DFT results

* PbI2 [Cmce, orthorhombic], nanosheet, layer count 1: DFT-LDA ionisation energy 6.57 eV
* Mn2Sb [P4/nmm, tetragonal], (100) surface, slab thickness = 5.8 Å: DFT-LDA (remark: not the ground state) N(E) within ~0.2 eV of EF 1.131 states/eV per atom, spin polarization ratio near the Fermi energy -21.02 %, highest spin magnetic moment among all atomic sites 3.935 Bohr magnetons
* ordered Hg0.75Zn0.25Se0.5Te0.5 [Pm, monoclinic]: DFT (PBEsol) ΔEf -0.22 eV per atom
* CoWP [Pnma], (001) surface, 10.0 Å film: DFT (PBEsol) E_vac − EF 4.41 eV
* Ta2NbCr3N6 [P31m, trigonal]: DFT (PBEsol) ΔEf -0.72 eV per atom
* CaYAgGe [C2/m, monoclinic]: rev-vdW-DF2 (remark: doubtful: it includes the strain energy of another functional's geometry) ΔEf -0.51 eV per atom
* 3R-MoS2 [R3m, rhombohedral], nanosheet, 2L: r2SCAN+D3(BJ)-ATM cleavage energy Ecl 0.32 J m⁻²
* NbMo2ReS8 [Pm, monoclinic], nanosheet, 2L: PET-MAD-S 1.6+D3(BJ) (machine-learned potential) cleavage energy Ecl 0.50 J m⁻²
* Hf2Sn2S5O3 [Cm, monoclinic]: HSE06@PBE computed E_gap 1.38 eV
* ordered Sr0.5Ca0.5F2 [P4/mmm, tetragonal], (101) surface, slab thickness = 9.7 Å: PBE+D3(BJ) ionisation energy 7.87 eV
* ordered Si0.5Ge0.5O2 [C222_1, orthorhombic]: PBE+D3 (remark: doubtful: it includes the strain energy of another functional's geometry) excess enthalpy over a mechanical mixture of P41212 SiO2 and P41212 GeO2 12.87 meV/atom
* V2TaAsS6 [Cm, monoclinic]: PET-OMAD-S (machine-learned potential) (remark: doubtful: it includes the strain energy of another functional's geometry) ΔEf -0.78 eV per atom
* NbP [P-6m2, hexagonal], (11-20) surface, slab thickness = 4.9 Å: PBEsol+SOC N(E) within ~0.2 eV of EF 1.030 states/eV per atom
* Sn3Ge3P5N3 [P-6, hexagonal]: MACE-MPA-0 (machine-learned potential) (remark: doubtful: it relaxed to a cell whose proportions differ from the given one's by over 8%) atomic volume 20.3 A^3/atom
* CrB-type YbSi [Cmcm, orthorhombic], (001) surface, slab thickness = 7.7 Å: DFT (PBEsol) (remark: doubtful) N(E) within ~0.2 eV of EF 0.496 states/eV per atom
* ordered Sn0.5Ge0.5CrTe3, nanosheet: DFT-LDA total magnetic moment per atom 0.60 μB per atom
* ordered Cs1.5K0.5Se3 [Cm, monoclinic]: DFT (PBE) mean bond length at the Cs site for 8-fold coordination 3.760 Å, mean bond length at the K site for 8-fold coordination 3.668 Å
* Au [Im-3m, cubic], (111) surface, slab thickness = 8.4 Å: DFT (PBEsol) E_vac − EF 5.05 eV [measured: Au (Fm-3m): work function = 5.31 eV ((111) face)]
* Sb3GaSe4Te2, nanosheet: DFT (PBE) (remark: doubtful) electron affinity (EA) 4.62 eV
* LaAu [Cmcm, orthorhombic], ε_biaxial = -0.5%, strain plane (001): DFT-LDA N(E) within ~0.4 eV of EF 0.826 states/eV per atom
* SiGe2N4 [P2_1/m, monoclinic]: DFT (PBEsol) atomic volume 11.7 A^3/atom
* SrAl4 [I4/mmm], (100) surface, 8.8 Å film: DFT-LDA N(E) within ~0.2 eV of EF 0.418 states/eV per atom
* HfSeS [Cm, monoclinic]: PBE+D3(BJ) mean bond length at the Se site for 3-fold coordination 2.670 Å, mean bond length at the S site for 3-fold coordination 2.540 Å
* ε-Cu3Sn [Pmmn, orthorhombic], (100) surface, slab thickness = 8.5 Å: PET-OMAD-S (machine-learned potential) surface formation energy 1.03 J m⁻²
* Ru3Al2Si [P-3m1, trigonal]: DFT-LDA (remark: doubtful: it includes the strain energy of another functional's geometry) excess enthalpy over a mechanical mixture of Pm-3m RuAl and Pm-3m RuSi -58.36 meV/atom
* Hf2TiN3 [Immm, orthorhombic], (001) surface, slab thickness = 4.7 Å: MACE-MPA-0 (machine-learned potential) surface formation energy 2.73 J m⁻²
* GaSc3O6 [R-3, rhombohedral], Sc_Ga⁰ center, 40-site supercell, all Δμ = 0 relative to the elemental phases: r2SCAN meta-GGA energy of formation -4.45 eV
* In2NP [P3m1, trigonal], (11-20) surface, slab thickness = 7.8 Å: HSE06 hybrid DFT ionisation energy 5.63 eV
* In4TeSeS2 [P3m1], neutral Se vacancy (site 2 of 2), 48-atom cell: PBE+D3(BJ) mean outward NN displacement Δr around the defect -0.397 Å, largest atomic shift in the host crystal 0.398 Å
* TiVCo6N2 [Fm-3m]: MACE-MPA-0 (machine-learned potential) atomic volume 10.4 A^3/atom
* CdPdO2 [Pmna, orthorhombic]: DFT (PBEsol) (remark: doubtful) mh* (harmonic average over directions) 1.131 m₀
* Li2Mg [Cmcm, orthorhombic]: r2SCAN meta-GGA N(E) within ~0.4 eV of EF 0.454 states/eV per atom